[HSE] SrAlBi2 (P4/mmm) (remark: without LO-TO splitting): highest phonon wavenumber at q = 0 (without LO–TO splitting) = 157 1/cm
[r²SCAN] trigonal Te (No. 154) (remark: without LO-TO splitting): highest phonon wavenumber at q = 0 (without LO–TO splitting) = 143 1/cm [experimental value: highest zone-centre phonon = 142 cm⁻¹ (crystalline tellurium, Raman scattering)]